Computed values

Formula, Symmetry, Case, Functional, Remark, Result, observed
ZrGeO₄(010) surface, P2₁/c, thickness t = 7.0 Å, GGA-PBEsol, -, electron affinity χ 4.66 eV, -
Sc₃Sn₄Si, P-6, -, MS2, doubtful: it includes the strain energy of another functional's geometry, heat of formation -0.46 eV atom⁻¹, -
Al₄Zr₄Te₃Se, I4mm, -, SCAN+rVV10, doubtful: it includes the strain energy of another functional's geometry, "energy of mixing ΔE_mix (reference states: AlZrTe and AlZrSe, both in space group P4/nmm) 11.07 meV atom⁻¹", -
Sr2CaAu, Cmcm, -, r²SCAN, -, "near-Fermi-level density of states (DOS, window half-width ≈ 0.4 eV) 0.906 states/eV per atom", -
SrNbNO₂, Ima2, "As replacing N, 1-in-6 replacement", PBE0, -, calculated largest energy gap near the Fermi level 2.110 eV; calculated HOMO-LUMO gap 2.110 eV, "undoped SrNbNO2 (perovskite, I4/mcm): band gap 1.8 eV (powder, UV-vis diffuse reflectance spectroscopy)"
CsCl-type UAs(110) surface, -, thickness t = 12.2 Å, r²SCAN, -, net magnetization 1.48 μ_B/atom, -
Mo3WO6, R3, -, HSE, doubtful: it includes the strain energy of another functional's geometry, "energy of mixing ΔE_mix (reference states: Mo₂O₃ and W₂O₃, both in space group R-3c) -8.880 meV atom⁻¹", -
ordered Si₀.₅Sn₀.₅(001) surface, Fmmm, 16.4 Å film with H-terminated surfaces, HSE, -, calculated minimum direct band gap 0.308 eV, -
Ti₂WAl(110) surface, Fm-3m, thickness t = 8.9 Å, HSE12, doubtful: it includes the strain energy of another functional's geometry, surface energy 2.49 J m⁻², -
Mg2HfO4, Fd-3m, "N substituting for O, 12.5% N", LDA, -, total spin moment per cell 1 Bohr magnetons; largest on-site spin moment 0.653 Bohr magnetons, -
Nb₃WMo₂, -, "slab cut parallel to the (001) plane, approx. thickness: 14 Å, orientation: {110} (parent cubic basis), substitution: Ta for outermost Mo", GGA-PBEsol, -, average nearest-neighbor distance 2.738 angstrom; thickness d from the bottommost to the topmost atom 11.38 angstrom; dNN between a substituted site and the rest of the film 2.794 angstrom, -
TlBiSSe, R3m, -, r²SCAN, -, unit cell dimension a 4.197 angstrom; c lattice constant 22.58 angstrom, -